DFT results

Compound	Space group	Case	measured	Method	Remark	Result
Tl<sub>2</sub>ClI	Amm2	-3% uniaxial strain along [100]	-	MACE-MPA-0 (machine-learned potential)	without LO-TO splitting	maximum zone-center phonon frequency (no LO-TO splitting) 117 1/cm
magnesium sulfide	P6<sub>3</sub>mc	at 1.5 GPa	MgS (Fm-3m) at ambient pressure: refractive index = 2.268 (at 589 nm, 298 K); MgS (rock salt, Fm-3m) at ambient pressure: electronic permittivity = 5.1	DFT-PBEsol	-	lowest Γ-point phonon frequency excluding acoustic modes (imaginary reported as negative) 32.13 1/cm; average high-frequency dielectric constant 4.125; isotropically averaged refractive index n(λ → ∞) 2.031; n<sub>e</sub> − n<sub>o</sub> 0.007
TaVNb<sub>2</sub>O<sub>10</sub>	Cm	at 5 GPa	-	DFT-PBEsol	-	hole conductivity effective mass (directional harmonic mean) 1.946 m_0
niobium arsenide	I4<sub>1</sub>md	on the lattice of NbP	unstrained NbAs (Weyl semimetal phase, I41md): Debye temperature = 450 K (single crystal, calorimetric, thermal relaxation calorimetry)	DFT-r2SCAN	-	stiffness matrix element C44 100.3 GPa; ν<sub>H</sub> 0.307; polycrystalline P-wave velocity 6.815 km/s; transverse elastic wave velocity in the polycrystal 3.597 km/s; Debye temperature Θ<sub>D</sub> from the average sound velocity 475.4 K
WGeSi	Pm	+2% biaxial strain in the (001) plane	-	DFT-PBE	-	longest Ge bond length in the first coordination shell 2.789 Å; out-of-plane strain ε<sub>⊥</sub> for the (001) orientation -0.659 %
KMoS<sub>2</sub>	P-1	-	-	DFT-PBEsol	-	lattice parameter a 6.755 Å; unit-cell edge length b 6.884 Å; c 7.475 Å; ρ<sub>calc</sub> 4.351 g/cc; mean nearest-neighbour (NN) spacing 2.542 Å; minimum first-shell distance around S 2.359 Å
Li2MnCoP2	P-4m2	-1% biaxial strain in the (001) plane	-	MACE-MPA-0 (machine-learned potential)	-	lowest Γ-point phonon frequency excluding acoustic modes (imaginary reported as negative) 177.6 1/cm
VTi2NiSi4	Pm	-	-	PET-OMat-S (machine-learned potential)	-	volume 13.8 Å3/atom
AgAuSn	I4/mmm	-	-	PET-OMat-S (machine-learned potential)	-	E<sub>form</sub> -0.12 eV/atom
BaGa<sub>2</sub>As<sub>2</sub>	P2<sub>1</sub>/c	+2.4% biaxial strain in the (001) plane	BaGa2As2 (P21/c): a = 7.495 Å (single crystal, single-crystal X-ray diffraction, on the paper's own axes); unstrained BaGa2As2 (phase not stated): density = 5.53 g/cm³ (200 K, calculated from X-ray cell)	DFT-PBE	-	lattice parameter a 7.808 Å; unit-cell edge length b 10.36 Å; c 7.592 Å; ρ<sub>calc</sub> 5.149 g/cc; mean nearest-neighbour (NN) spacing 2.713 Å; minimum first-shell distance around As 2.554 Å
TaRuCo<sub>2</sub>	P4/mmm	-	-	DFT-PBE	-	electronic DOS in a window of about ±0.2 eV centered on the Fermi energy 1.066 states/eV per atom; Fermi-surface average of v<sub>F</sub> 3.149 10⁵ m/s; Drude plasma energy ħω_p averaged over directions 5.072 eV; bare in-plane plasma frequency ω<sub>p</sub>,ab 4.835 eV; unscreened plasma frequency along c 5.516 eV; product of resistivity and electron mean free path, averaged over directions 6.735 10⁻¹⁶ Ω m²
M-yttrium tantalate	C2/c	-	YTaO4 (P2/c): volume = 12.25 Å³/atom (diffraction)	PET-OMat-S (machine-learned potential)	-	volume 12.6 Å3/atom
SiO2	I-4m2	+1.5% biaxial strain in the (100) plane	-	Vashishta (force field)	-	strain energy 1.422 meV/atom; average in-plane normal stress (+ tensile, − compressive) 0.720 GPa
Zn<sub>2</sub>PF	P-6m2	-	-	DFT-r2SCAN	-	electronic DOS in a window of about ±0.2 eV centered on the Fermi energy 0.055 states/eV per atom
palladium monosilicide	Pm-3m	-	-	DFT-PBEsol	-	electronic DOS in a window of about ±0.2 eV centered on the Fermi energy 0.328 states/eV per atom
WRuIr<sub>2</sub>O<sub>8</sub>	Cmmm	+0.5% biaxial strain in the (010) plane	-	DFT-r2SCAN	-	electronic DOS in a window of about ±0.4 eV centered on the Fermi energy 0.359 states/eV per atom